First-principles data

α-SnO, (001) in-plane biaxial strain of -2%
functional: vdW-DF
remark: doubtful: it relaxed to a cell whose proportions differ from the given one's by over 8%
energy relative to the unstrained cell: 6.904 meV/atom
mean in-plane stress, positive in tension: -2.716 GPa

MoS2, sheet, +1% uniaxial strain along a shortest lattice vector
functional: GGA-PBEsol
electron effective mass: 0.44 m_e

Ca2FeTaO6 [P4/mmm]
functional: WC
remark: doubtful
magnetic moment: 0.31 μB/atom

MoSe$_2$, two-dimensional crystal, -1% in-plane biaxial strain
functional: LDA
remark: without LO-TO splitting
highest zone-center phonon: 363 cm-1

LiAl$_7$ [P$\bar{6}$m2, hexagonal]
functional: MACE-MPA-0 (machine-learned potential)
volume: 16.4 Å³/atom

ScIn$_3$Al$_2$N$_6$ [P3m1, trigonal], +4.5% [0001] uniaxial strain
functional: PET-OMAD-S (machine-learned potential)
volume: 13.9 Å³/atom

ScBSb$_2$ [P3m1, trigonal]
functional: MACE-MPA-0 (machine-learned potential)
remark: doubtful: it relaxed to a cell whose proportions differ from the given one's by over 8%; without LO-TO splitting
highest zone-center phonon: 445 cm-1

ScAlN$_2$ [R$\bar{3}$m, rhombohedral]
functional: LDA
calculated band gap: 0.65 eV

proustite (Ag$_3$AsS$_3$), (0001) in-plane biaxial strain of -3.6%
functional: r²SCAN
lattice constant a: 10.33 Å
lattice constant c: 9.769 Å
density: 5.459 g/cm³
mean distance to the nearest neighbour: 2.341 Å
shortest distance from Ag to its first shell of neighbours: 2.425 Å
longest distance from Ag to its first shell of neighbours: 2.433 Å
measured: unstrained Ag3AsS3 (proustite, R3c): a = 10.8, c = 8.69 Å, density 5.57 g/cm³ (298 K)

Sr2BiTaO6 [R-3], +3% biaxial strain in the (0001) plane
functional: PET-OMAD-S+D3(BJ) (machine-learned potential)
volume: 14.9 Å³/atom

Al$_3$B$_5$N$_8$ [Pmm2, orthorhombic], at a pressure of 6 GPa
functional: rev-vdW-DF2
lattice constant a: 5.422 Å
lattice constant b: 5.621 Å
lattice constant c: 4.809 Å
density: 2.800 g/cm³
mean distance to the nearest neighbour: 1.512 Å
shortest distance from B to its first shell of neighbours: 1.379 Å

As$_2$Te$_3$ [C2/m, monoclinic]
functional: RPBE+D3
volume: 29.8 Å³/atom
measured: volume 28.35 Å³/atom (300 K, diffraction)